According to DFT (r2SCAN), tetragonal BaTiNb$_2$N$_4$ (P4/nmm) has a ΔH$_f$ of -1.3 eV per atom. According to DFT (r2SCAN), tetragonal Sc$_3$CoGa$_{11}$ (100) (P4/mmm) (spin polarization neglected) has a surface energy of 1.2 J m-2. At the DFT (r2SCAN) level, hexagonal VC (P6$_3$/mmc) shows a computed bandgap energy of 0.0 eV. Experimentally, VC (NaCl type, Fm-3m) has a band gap of 0 eV (a metal, no gap). According to DFT (r2SCAN), tetragonal YMg$_2$Si$_2$ (110) (P4/mmm) has a surface energy of 1.0 J m-2. According to ensemble Monte Carlo (on r2SCAN's valleys corrected by HSE06), monoclinic Cd$_2$Si$_3$Se$_7$S (Cm) has a percentage fall in electron velocity from its maximum on doubling the field of 26 %, an electron v$_d$,max of 1.02 10⁷ cm/s, a field E at which electron v$_d$ reaches 90% of v$_{max}$ of 88 kV/cm, a longitudinal electron mobility (∥ E, Monte Carlo) of 140 cm2/V·s, a field E$_p$ at the maximum of the electron velocity-field characteristic of 120 kV/cm and an electron ⟨E⟩ at 100 kV/cm of 0.122 eV. At the DFT (r2SCAN) level, hexagonal TmHS (P$\bar{6}$m2) shows a ΔH$_f$ of -1.8 eV per atom. According to DFT (r2SCAN), the (0001) surface of Na12Sr2Ca(CN2)9 (P-3m1) has a surface energy of 0.8 J m-2. According to hybrid DFT (HSE06), trigonal YAuTe$_2$ (P3m1) has a computed bandgap energy of 1.2 eV. At the DFT (r2SCAN) level, rhombohedral Sc$_2$SbSe (R$\bar{3}$m) shows a shear modulus μ of 47 GPa and a Young's modulus (Y) of 118 GPa. According to hybrid DFT (HSE06), orthorhombic CsB$_2$As$_4$ (I222) has a V/N of 30 Å^3/atom. At the hybrid DFT (HSE06) level, monoclinic SrAlTh$_2$TaO$_9$ (P2$_1$) shows a computed bandgap energy of 5.5 eV. At the r2SCAN+rVV10 level, monoclinic KInP (C2/m) shows a computed bandgap energy of 0.9 eV. At the r2SCAN+rVV10 level, tetragonal La$_2$PbSe (I4$_1$/amd) shows a ΔH$_f$ of -1.5 eV per atom. According to r2SCAN+U, rhombohedral Cs$_4$RbTl$_3$Ni$_8$Cr$_{12}$O$_{48}$ (R3) has a V/N of 15 Å^3/atom. At the DFT (r2SCAN) level, trigonal Zn$_2$GaO$_2$N (11$\bar{2}$0) (P3m1) shows a surface energy of 1.5 J m-2. According to DFT (r2SCAN), monoclinic PbBi$_4$Ta$_2$O$_{11}$Te (P2/c) has a magnetic moment per atom of 0.0 μ_B/atom. According to r2SCAN+rVV10 with the gap of HSE06, with independent particles, tetragonal Mg$_2$Hg$_2$Te$_3$I$_2$ (P$\bar{4}$m2) has an optical constant k of the film at 193 nm of 1.86 and an index of refraction of the film at 193 nm of 2.35. At the hybrid DFT (HSE06) level, zinc-blende YN shows a V/N of 18 Å^3/atom. As measured, YN (Fm-3m) has a volume of 14.65 Å³/atom (diffraction). At the r2SCAN+rVV10 level, NaLi5P2 (P4/mmm) shows a computed bandgap energy of 1.6 eV. According to Boltzmann equation in r2SCAN, triclinic BeW$_6$O$_{12}$ (P1) has a fractional contribution of intermode tunnelling to κ$_{ph}$ at T = 300 K from the phonon Boltzmann equation in r2SCAN of 0.90 %, a ratio of largest to smallest principal lattice thermal conductivity at 300 K from the phonon Boltzmann equation at the r²SCAN level of 1.71, a 300 K lattice thermal conductivity (LTC) in the lowest-κ direction from r2SCAN Boltzmann transport calculations of 13.37 W/m-K, a mean phonon Γ/ω at 300 K (r2SCAN BTE) of 0.91 % and a mean phonon thermal conductivity at 300 K calculated with the r2SCAN functional of 18.6 W/m-K. At the HSE06 with spin-orbit coupling level, hexagonal SbAs (P6$_3$mc) shows a SOC-induced band gap narrowing (HSE06) of 0.00 eV. At the r2SCAN+U level, monoclinic GdTiMoO$_6$ (P2$_1$/m) shows a magnetic moment per atom of 0.0 μ_B/atom. At the DFT (r2SCAN) level, rhombohedral Zr$_2$BeBN (R$\bar{3}$m) shows a shear modulus μ of 176 GPa and a Young's modulus (Y) of 414 GPa. At the r2SCAN+D4 level, monoclinic C$_6$H$_8$BN$_3$ (Cc) shows a D$_{calc}$ of 1.33 g cm⁻³ and a signed distance to the hull of all other phases (positive above) of 329 meV per atom.